First-principles data

Mo13Ti3(001) surface (space group Amm2, No. 38), alternate slab termination by r2SCAN → E_surf 2.90 J m-2
Li12MnO7 (space group C2, No. 5) by r2SCAN+U → shear modulus 63 GPa, Young's modulus E 151 GPa
CsGeI3 (space group R3m) by r2SCAN → computed energy band gap 1.14 eV [observed: band gap 1.6 eV]
CdNi2Pb (space group Fm-3m, No. 225) by r2SCAN+rVV10 → shear modulus 33 GPa, Young's modulus E 90 GPa